Simulation summary

We ran r²SCAN+U on LiCrO2 (lithium chromium oxide) (Pmmn) and found that its largest atomic moment is 2.37 μB, its magnetisation is 0.00 T and its lead of parallel spins over the best other order is -22 meV per magnetic atom. Measurements on LiCrO2 (R-3m) find an ordered moment of 2.68 μB (for Cr, neutron diffraction).